Simulation summary

We ran r²SCAN+D3(BJ) on a 2D sheet of 1T-TiTe2 (3L) and found that its DOS near E_F (about ±0.2 eV) is 0.396 states/eV per atom.
We ran DFT (PBEsol) on the (001) surface of ordered Zr0.5Ti0.5O2 (P2/c) (film thickness 7.6 Å) and found that its IP is 6.18 eV.
When a 2D sheet of InTe (P63/mmc) (1L nanosheet) is calculated with DFT-LDA, the electron affinity χ is 4.24 eV.
We ran DFT (PBE) on Pb4Te3S (Pm-3m) (remark: doubtful: the cell and its end members may not have kept one structure) and found that its PbS–PbTe mixing energy (Fm-3m endmembers as reference) is 56.53 meV per atom.
When the (11-20) surface of SrMg2Bi2 (P-3m1) (film thickness 4.8 Å) is calculated with DFT (PBE), the surface energy γ is 0.44 J/m².
We ran DFT (r2SCAN) on substitutional Ag on the Mg site (Ag_Mg) (site 3 of 3) in ordered Mg0.75Zn0.25F2 (Pmmm) (on 1 of 9 sublattice sites) and found that its calculated largest E_g near the Fermi energy is 3.943 eV and its calculated E_LUMO − E_HOMO is 0.444 eV.
We ran PBE0@PBE on the (110) surface of HfS2 (I-42d) (5.8 Å film) (remark: doubtful: the cells may differ in a second way, such as a distortion that only some of them made, so their differences needn't come from the stated change) and found that its electron affinity χ is 3.88 eV.
We ran rev-vdW-DF2 on a neutral Se vacancy (V_Se) in WMoSeTe3 (P3m1) (24-atom simulation cell) and found that its average displacement of first-nearest-neighbor atoms away from the defect site is -0.025 Å and its maximum host-atom displacement is 0.035 Å.
Experimentally, Mg0.25Zn0.75O (alloy, P63mc) has a band gap of 3.83 eV (film, optical absorption). When ordered Mg0.25Zn0.75O (Pm) is calculated with HSEsol, the calculated electronic band gap is 2.92 eV.
When the (100) surface of güggenite (MgCu2O3) (film thickness 8.0 Å) is calculated with DFT-LDA, the IP is 4.84 eV.
When a (010)-cut slab of NiCu2 (ca. 11 Å thick, outermost copper exchanged for iron) is calculated with WC, the DOS near E_F (about ±0.2 eV) is 0.816 states/eV per atom and the spin polarization around the Fermi energy is -48.28 %.
When a 2D sheet of FeCl2 (R-3m) (3L) is calculated with LDA (VWN), the DOS near E_F (about ±0.2 eV) is 0.829 states/eV per atom, the spin polarization around the Fermi energy is -100 % and the largest local spin magnetic moment μ_spin is 3.491 μ_B.
We ran DFT-LDA on the (10-10) surface of BaTl2 (P63/mmc) (film thickness 9.1 Å) and found that its DOS near E_F (about ±0.2 eV) is 1.048 states/eV per atom.
When a 2D sheet of ScBiSb2Te6 is calculated with DFT (PBEsol) (remark: doubtful), the electron affinity χ is 4.03 eV.
We ran WC on substitutional Si on the N site (Si_N) (site 1 of 2) in Ga3N2As (P3m1) (on 1 of 8 sublattice sites) and found that its DOS near E_F (about ±0.4 eV) is 0.099 states/eV per atom.
We ran DFT (PBEsol) on the (010) surface of MnP-type ZrTe (Pnma) (7.5 Å film) and found that its DOS near E_F (about ±0.2 eV) is 0.672 states/eV per atom.
We ran DFT (PBEsol) on PbSi5C6 (Cm) and found that its atomic volume is 11.4 Å3/atom.
We ran DFT (PBEsol) on Au3Ag (C2/m) and found that its atomic volume is 16.9 Å3/atom.
We ran DFT (PBEsol) on V3MoO6 (R3) and found that its formation energy is -2.22 eV per atom.
When the (010) surface of Cd2HgSTe2 (Imm2) (film thickness 4.5 Å) is calculated with DFT-LDA, the electron affinity χ is 3.86 eV.
When ordered CdS0.2Se0.8 (Imm2) is calculated with PBE+D3(BJ), the effective mass of electrons is 0.08 m0.
When a neutral C vacancy (V_C) in PbGeCSi (R3m) (28-site supercell, all Δμ = 0 relative to the elemental phases) is calculated with AM05 (remark: doubtful: it includes the strain energy of another functional's geometry), the E_f is -1.22 eV.
When Ga substituting for Si in SiC (I-4m2) (under -1.2% of biaxial strain in the (001) plane, 1 in 16) is calculated with DFT-LDA (remark: doubtful: it includes the strain energy of another functional's geometry), the ΔE_sub is 2.75 eV.
We ran r²SCAN+D3(BJ) on Ti substituting for Sc (site 3 of 3) in Sc5GaN6 (P-3m1) (1 in 20) (remark: doubtful) and found that its ΔE_sub is 0.32 eV.